Simulation summary

[WC] WMo2 (C2/m), +2% biaxial strain in the (001) plane: electronic density of states near the Fermi level (within about 0.2 eV) = 0.557 states/eV per atom
[PBEsol+SOC] cubic SrNbO3 (Pm-3m), at 20 GPa: electronic density of states near the Fermi level (within about 0.2 eV) = 0.211 states/eV per atom
[PBEsol] Fe3Co2Ni (P4/mmm): electronic density of states near the Fermi level (within about 0.2 eV) = 1.035 states/eV per atom, DOS spin polarization near E_F = -72.72 %, highest spin moment of any atom = 2.722 Bohr magnetons
[LDA] HfMoN2 (P-3m1), +3% biaxial strain in the (0001) plane (remark: doubtful): electronic density of states near the Fermi level (within about 0.2 eV) = 0.380 states/eV per atom, average band velocity magnitude at E_F = 3.239 10⁵ m/s
[RPBE] PtCoB2 (I-4m2), +1.5% biaxial strain in the (001) plane, other dimensions held: electronic density of states near the Fermi level (within about 0.2 eV) = 0.291 states/eV per atom, ΔE vs. the undeformed cell = 7.079 meV per atom, average in-plane stress (tensile positive) = 7.688 GPa
[LDA] FeB4 (Pnnm), -0.8% biaxial strain in the (100) plane: electronic density of states near the Fermi level (within about 0.2 eV) = 0.324 states/eV per atom, ΔE vs. the undeformed cell = 1.831 meV per atom, average in-plane stress (tensile positive) = -5.392 GPa
[PBEsol] B27 iron monoboride, spins ferromagnetic: electronic density of states near the Fermi level (within about 0.2 eV) = 0.784 states/eV per atom, DOS spin polarization near E_F = -75.39 %, highest spin moment of any atom = 1.183 Bohr magnetons [experimental value: FeB (Pnma): ordered moment = 1.1 μB (for Fe, 4 K, magnetisation)]
[PBE] rhombohedral Ag2Cu3NiSn2 (R3m), at 1.5 GPa: electronic density of states near the Fermi level (within about 0.2 eV) = 0.340 states/eV per atom
[LDA] orthorhombic ZnB4Ge (Pmmm), at 6 GPa: electronic density of states near the Fermi level (within about 0.2 eV) = 0.186 states/eV per atom
[r²SCAN+D3(BJ)-ATM] hexagonal BaNbS3 (P6_3/mmc): electronic density of states near the Fermi level (within about 0.2 eV) = 0.277 states/eV per atom
[PBEsol] tetragonal ordered Sn0.5Ge0.5 (I-4m2): electronic density of states near the Fermi level (within about 0.2 eV) = 0.430 states/eV per atom, average band velocity magnitude at E_F = 12.54 10⁵ m/s
[LDA] tetragonal Ru2Cu (I4/mcm): electronic density of states near the Fermi level (within about 0.2 eV) = 1.142 states/eV per atom
[revTPSS] NiAs-type molybdenum mononitride, +3% uniaxial strain along [11-20]: electronic density of states near the Fermi level (within about 0.2 eV) = 0.469 states/eV per atom, average band velocity magnitude at E_F = 6.857 10⁵ m/s
[vdW-DF-C09] tetragonal Al2Ir (P4/mmm): electronic density of states near the Fermi level (within about 0.2 eV) = 0.315 states/eV per atom
[PBE] orthorhombic Y2BAlN4 (Pmm2): electronic density of states near the Fermi level (within about 0.2 eV) = 0.030 states/eV per atom
[PBEsol] NaCl-type copper monoxide: electronic density of states near the Fermi level (within about 0.2 eV) = 0.715 states/eV per atom, average band velocity magnitude at E_F = 4.722 10⁵ m/s
[WC] rhombohedral PbZnTe2 (R-3m): electronic density of states near the Fermi level (within about 0.2 eV) = 0.190 states/eV per atom, average band velocity magnitude at E_F = 5.583 10⁵ m/s
[optB88-vdW] tetragonal Sr2ZrRuO6 (I4/m), +1.6% uniaxial strain along [001]: electronic density of states near the Fermi level (within about 0.2 eV) = 0.275 states/eV per atom, DOS spin polarization near E_F = -95.57 %, highest spin moment of any atom = 1.396 Bohr magnetons
[LDA+SOC] B2 HfRu (Pm-3m): electronic density of states near the Fermi level (within about 0.2 eV) = 0.249 states/eV per atom, average band velocity magnitude at E_F = 6.728 10⁵ m/s
[LAK] rhombohedral Nb4Te3 (R-3m): electronic density of states near the Fermi level (within about 0.2 eV) = 0.976 states/eV per atom
[WC] hexagonal ScCd2 (P6/mmm), at 3 GPa: electronic density of states near the Fermi level (within about 0.2 eV) = 0.747 states/eV per atom, average band velocity magnitude at E_F = 4.837 10⁵ m/s
[MS2] cubic Ca2La (Fd-3m): electronic density of states near the Fermi level (within about 0.2 eV) = 2.557 states/eV per atom
[PBE] hexagonal VSe (vanadium(II) selenide) (P6_3/mmc), on the lattice of VP: electronic density of states near the Fermi level (within about 0.2 eV) = 0.707 states/eV per atom, Drude plasma energy ħω_p averaged over directions = 4.805 eV, intraband plasma energy for polarisation parallel to the basal plane = 4.411 eV, c-axis Drude plasma frequency = 5.508 eV, directionally averaged resistivity–mean free path product = 9.360 10⁻¹⁶ Ω m², resistivity–mean free path product in the basal plane = 11.16 10⁻¹⁶ Ω m²
[rev-vdW-DF2] monoclinic PdAuSn6Bi2 (P2), +2.4% biaxial strain in the (100) plane, other dimensions held (remark: doubtful): electronic density of states near the Fermi level (within about 0.2 eV) = 0.398 states/eV per atom
[TPSS] monoclinic V2O4Se (C2/m), at 6 GPa: electronic density of states near the Fermi level (within about 0.2 eV) = 0.668 states/eV per atom
[PBEsol] CuZnO2 (R-3m), at 12 GPa (remark: doubtful): electronic density of states near the Fermi level (within about 0.2 eV) = 0.556 states/eV per atom, highest spin moment of any atom = 0.575 Bohr magnetons
[PBE+D3(BJ)] monoclinic TaMoS4 (Pm), -1.2% biaxial strain in the (001) plane: electronic density of states near the Fermi level (within about 0.2 eV) = 0.458 states/eV per atom, ΔE vs. the undeformed cell = 4.664 meV per atom, average in-plane stress (tensile positive) = -3.295 GPa
[PBEsol] Sc3SnC (Pm-3m), on the lattice of Sc3AlC: electronic density of states near the Fermi level (within about 0.2 eV) = 0.482 states/eV per atom, G_VRH = 89.51 GPa, Young's modulus (Voigt–Reuss–Hill average) = 212.5 GPa, single-crystal elastic constant C11 = 249.9 GPa, single-crystal elastic constant C12 = 44.78 GPa, single-crystal elastic constant C44 = 81.74 GPa
[PBEsol] trigonal PdInSn2 (P-3m1), +1.2% biaxial strain in the (10-10) plane: electronic density of states near the Fermi level (within about 0.2 eV) = 0.403 states/eV per atom, average band velocity magnitude at E_F = 7.483 10⁵ m/s, ΔE vs. the undeformed cell = 1.157 meV per atom, average in-plane stress (tensile positive) = 0.917 GPa
[PBEsol+SOC] Ni5AuSn2 (Amm2), -4.5% uniaxial strain along [010]: electronic density of states near the Fermi level (within about 0.2 eV) = 0.540 states/eV per atom
[GFN1-xTB (tight binding)] monoclinic Si5C3Ge2 (Cm), +3.6% uniaxial strain along [001] (remark: doubtful: this method may have relaxed the cell to another structure than the given one): electronic density of states near the Fermi level (within about 0.2 eV) = 0.251 states/eV per atom, ΔE vs. the undeformed cell = 8.254 meV per atom, uniaxial stress (+ tensile, − compressive) = 4.907 GPa
[PBEsol] tetragonal TiNbO4 (I-4m2), +1.12% shear strain between [100] and [001]: electronic density of states near the Fermi level (within about 0.2 eV) = 0.583 states/eV per atom, DOS spin polarization near E_F = 53.47 %, highest spin moment of any atom = 0.295 Bohr magnetons, ΔE vs. the undeformed cell = 0.106 meV per atom, shearing stress = 0.251 GPa